CsBiF6 (space group R-3) / r²SCAN+rVV10 / computed smallest direct gap 3.400 eV
Ta2O5 (space group Pmmn) / LDA / computed smallest direct gap 2.776 eV; vs measured: Ta2O5 (Amm2): band gap = 4.0 eV (powder, diffuse reflectance)
wurtzite ZnSe (space group P6_3mc), (11-20) surface, d_slab = 8.0 Å / HSE06@PBE / computed smallest direct gap 3.188 eV; vs measured: bulk ZnSe (hexagonal, P63mc): band gap = 2.79 eV
AlBN2, (010) film, with a thickness of about 10 Å, orientation given in the ordered crystal's own axes / PBE / computed smallest direct gap 2.211 eV
rhombohedral LaOF (space group R-3m) / PBE / computed smallest direct gap 4.312 eV
rhombohedral Bi2Se3 (space group R-3m), sheet, 3-layer slab / HSE06@PBE / computed smallest direct gap 0.894 eV; vs measured: Bi2Se3 (tetradymite-type, 2 quintuple layers, R-3m): optical gap = 0.8 eV (few layers, film, 2 layers, optical absorption)
cubic LiMgAs (space group F-43m), (110) surface, d_slab = 8.8 Å / HSE06@PBE / computed smallest direct gap 2.164 eV
trigonal CaBe2As2 (space group P-3m1), (11-20) surface, d_slab = 9.5 Å / LDA / computed smallest direct gap 1.331 eV
GeSi3 (space group R3m), (11-20) surface, 11.6 Å film, hydrogen-capped / PBEsol / computed smallest direct gap 0.825 eV
θ-Al2O3 (space group C2/m) / PBEsol / computed smallest direct gap 4.796 eV; vs measured: Al2O3 (R-3c): band gap = 9.0 eV
β-Ga2O3 (space group C2/m), (100) surface, 6.1 Å film / PBE+D4 / computed smallest direct gap 2.043 eV; vs measured: bulk Ga2O3 (β, C2/m): smallest direct gap = 4.9 eV (ARPES)
TiO2, (001) film, about 9 Å thick, with S for the outermost O / TPSS / computed smallest direct gap 2.278 eV
CuPt-ordered InGaSb2, (11-20) surface, d_slab = 9.1 Å / PBE / computed smallest direct gap 0.760 eV; vs measured: bulk Ga0.5In0.5Sb (alloy, F-43m): band gap = 0.43 eV
A-type La2O3, (001) surface, d_slab = 6.0 Å / PBEsol / computed smallest direct gap 4.034 eV; vs measured: La2O3 (C-form, Ia-3): optical gap = 5.6 eV (film, onset of strong absorption, UV absorption edge)
trigonal B2NP (space group P3m1) / GLLB-SC / computed smallest direct gap 1.140 eV
rhombohedral LaAuO2 (space group R-3m), (11-20) surface, d_slab = 7.8 Å / PBEsol+D3 / computed smallest direct gap 2.582 eV
PbSnSSe (space group R3m), (11-20) surface, 4.2 Å film / HSE06@PBE / computed smallest direct gap 2.016 eV
rock-salt MgS (space group Fm-3m), (001) surface, 7.8 Å film / HSE06@PBE / computed smallest direct gap 4.312 eV
rhombohedral Zn2SSe (space group R3m), (11-20) surface, d_slab = 7.8 Å / HSE06@PBE / computed smallest direct gap 3.257 eV
rhombohedral In2SeS (space group R3m), sheet, 3-layer slab / HSE06@PBE / computed smallest direct gap 1.584 eV
orthorhombic SiO2 (space group Pna2_1), (010) surface, d_slab = 10.6 Å / HSE06@PBE / computed smallest direct gap 5.655 eV; vs measured: bulk SiO2 (P42/mnm): optical gap = 8.75 eV (single crystal, 290 K, optical absorption threshold)
monoclinic InGaS3 (space group C2/m) / LDA / computed smallest direct gap 0.462 eV; vs measured: InGaS3 (P61): band gap = 2.73 eV (imaging spectroscopic ellipsometry)
SnGeSi4 (space group P3m1), (11-20) surface, 6.1 Å film, hydrogen-capped / HSE06@PBE / computed smallest direct gap 2.081 eV
monoclinic In3Ga3Sb2As4 (space group Cm) / PBEsol0 (remark: doubtful: the step to a band edge, which was taken from another method's bands, may not hold here) / computed smallest direct gap 0.686 eV
orthorhombic Cs2S3 (space group Cmc2_1), (100) surface, d_slab = 11.4 Å / r²SCAN / computed smallest direct gap 1.800 eV
monoclinic Zn4S2SeTe (space group Cm) / PBE / computed smallest direct gap 0.931 eV
monoclinic Ga5As4Sb (space group Cm), (010) surface, d_slab = 6.1 Å / HSE06@PBE / computed smallest direct gap 1.158 eV
trigonal InGa2SbAs2 (space group P3m1), (11-20) surface, d_slab = 8.6 Å / HSE06 / computed smallest direct gap 1.520 eV
trigonal Cu2InGaO4 (space group P-3m1), (11-20) surface, d_slab = 4.7 Å / LDA / computed smallest direct gap 0.289 eV
rhombohedral Zr2TiS3Se3 (space group R3), sheet, 2-layer slab / PBE+D3(BJ) / computed smallest direct gap 0.644 eV
monoclinic WMoO6 (space group Pm), sheet, 1L / HSE06@PBE / computed smallest direct gap 3.782 eV
monoclinic GaTe (space group C2/m), sheet, 1 layer / HSE06@PBE / computed smallest direct gap 2.001 eV; vs measured: GaTe (C2/m): band gap = 1.67 eV (nanostructure, 4 layers, room-temperature photoluminescence peak)